PET-OMAD-S (machine-learned potential) run on CaPdCuGa2 (I-4m2) finished: average volume per atom = 18 Å^3/atom
PBEsol run on cubic Ag3AsO4 (P-43n), at 4 GPa finished: average volume per atom = 14 Å^3/atom [lab value: Ag3AsO4 (P-43n) at ambient pressure: volume 14.31 Å³/atom (diffraction)]
rev-vdW-DF2 run on monoclinic NbZrPt2S8 (C2/m) (remark: doubtful: it includes the strain energy of another functional's geometry) finished: ΔH_f = -1.0 eV/atom
rev-vdW-DF2 run on monoclinic AlTe (C2/m) finished: hole effective mass (harmonic mean over directions) = 0.485 m_e